DFT results

crystal & symmetry & case & functional & V/N [A^3/atom] & observed \\
\hline
CaH2 & Fm-3m & - & DFT (PBEsol) & 12.9 & CaH2 (Pnma): volume 11.98 Å³/atom (diffraction) \\
D8m W₅Si₃ & - & (110) in-plane biaxial strain of -0.8% & HSE06 hybrid DFT & 14.1 & - \\